Computed values

Experiment gives SiO2 (P3221) a volume of 12.62 Å³/atom (diffraction). According to LAK, low quartz (silicon dioxide) has an average volume per atom of 12.5 Å3/atom. According to RPBE, Pt3Ni3Sn2 in No. 115 has an average volume per atom of 15.3 Å3/atom. In the lab, LiPb (Pm-3m) shows a volume of 21.84 Å³/atom (diffraction). At the r²SCAN+rVV10 level, β-LiPb in No. 221 shows an average volume per atom of 21.8 Å3/atom. According to RPBE, PbSi5 in No. 156 has an average volume per atom of 23.9 Å3/atom.